rhombohedral OsCa3LiO6 (R-3c); HSEsol; unit cell dimension a 9.170 Å; unit-cell parameter c 10.644 Å; vs observed: a = 9.274, c = 10.78 Å (290 K, diffraction)
orthorhombic CdEuGeS4 (Ama2); rev-vdW-DF2; unit cell dimension a 10.126 Å; b 10.033 Å; unit-cell parameter c 6.467 Å
bytízite (Cu3SbSe3); SCAN; unit cell dimension a 7.983 Å; b 10.610 Å; unit-cell parameter c 6.791 Å; vs observed: a = 7.987, b = 10.614, c = 6.837 Å (diffraction, on the paper's own axes)
α-anhydrous cadmium sulfate; hybrid DFT (HSE06); unit cell dimension a 6.519 Å; b 4.806 Å; unit-cell parameter c 4.830 Å; vs observed: a = 6.558, b = 4.698, c = 4.719 Å (diffraction, on the paper's own axes)
chalcopyrite zinc tin diphosphide (I-42d); r2SCAN+rVV10; unit cell dimension a 5.631 Å; unit-cell parameter c 11.283 Å; vs observed: a = 5.651 Å
Cs2CdSn3Se8 (P212121); AM05; unit cell dimension a 8.053 Å; b 13.671 Å; unit-cell parameter c 18.677 Å; vs observed: a = 7.934, b = 12.734, c = 18.539 Å (293 K, diffraction, on the paper's own axes)
tetragonal palladium monoselenide (P4_2/mbc); optB88-vdW; unit cell dimension a 11.789 Å; unit-cell parameter c 7.108 Å; vs observed: a = 11.565, c = 6.998 Å (153 K, diffraction)
monoclinic europium orthophosphate (P2_1/c); DFT (r2SCAN); unit cell dimension a 6.365 Å; b 6.909 Å; unit-cell parameter c 8.056 Å; beta 126.37 °; vs observed: b = 6.864 Å (powder X-ray diffraction, on the paper's own axes)